Calculated properties

At the GGA-PBE level, InPt5As [P4/mmm, #123] shows a ΔHf of -0.33 eV atom⁻¹. In the lab, Si3N4 (Fd-3m) shows a formation enthalpy of -776 kJ/mol (powder, oxide melt drop solution calorimetry). At the PET-OMat-S (machine-learned potential) level, spinel Si3N4 shows a ΔHf of -1.01 eV atom⁻¹.